Computed values

[DFT (PBEsol)] ordered W0.5Mo0.5O3 in P4cc, No. 103 (remark: doubtful): directionally averaged hole effective mass (harmonic mean) = 1.912 m_0
[GW (G₀W₀@PBE)] ordered In0.25Ga0.75N in P3m1, No. 156, +0.5% biaxial strain parallel to (0001): theoretical Eg^dir = 1.225 eV; vs lab value: In0.25Ga0.75N (alloy, wurtzite, P63mc): band gap 2.71 eV (film, spectroscopic ellipsometry)
[DFT (PBEsol)] NbMn2 in P63/mmc, -1.5% uniaxial strain along [11-20]: magnetic moment per atom = 0.2 μB per atom
[r2SCAN meta-GGA] Ba2HfRuO6 in P4/mmm (remark: not the ground state): theoretical electronic band gap = 0.0 eV
[DFT (PBE)] Pt3Ag in Cmmm, No. 65, [001] axis strained uniaxially by -1.5%: DOS near EF (about ±0.2 eV) = 0.856 states/eV per atom
[HSE06@PBE] MgCdGe2P4 in I-4, No. 82, -2.4% biaxial strain parallel to (001): theoretical electronic band gap = 2.2 eV
[PBE+D3(BJ)] 1T-platinum diselenide in P-3m1, No. 164: cell volume per atom = 20 Å^3/atom; vs lab value: volume 20.18 Å³/atom (diffraction)
[DFT (PBE)] PbSrRu2O6 in P4mm, No. 99, lattice fixed to that of PbSrSn2O6: theoretical electronic band gap = 0.0 eV
[DFT (PBE)] SnMgO2 in Pm, No. 6: theoretical Eg^dir = 2.080 eV
[DFT (PBE)] BiVBr6, ultrathin sheet, uniaxially strained by +3% along a shortest lattice vector: electron affinity (EA) = 5.7 eV
[DFT (PBEsol)] ZrSn2N4 in P2_1/m, No. 11, at p = 5 GPa: cell volume per atom = 15 Å^3/atom
[PET-OMAD-S (machine-learned potential)] HfWC2 in P4/mmm, No. 123: bulk modulus K = 293 GPa
[PBEsol+U] chromium sulfide bromide, ultrathin sheet, +2.4% in-plane uniaxial strain perpendicular to the shortest lattice vector: highest spin moment of any atom = 3.052 Bohr magnetons
[PBE+U] La2CdMnO6 in R-3, No. 148: highest spin moment of any atom = 3.100 Bohr magnetons
[DFT (PBE)] La2CoAlO6 in P4/mmm, No. 123, at p = 4 GPa: lattice parameter a = 5.356 Å, c lattice constant = 3.793 Å, theoretical density = 7.017 g/cm3, average nearest-neighbor distance = 2.048 Å, average distance from the Co site to its 6 nearest neighbors = 1.899 Å
[GW (G₀W₀@PBE)] YGaO3 in R-3c: theoretical Eg^dir = 5.409 eV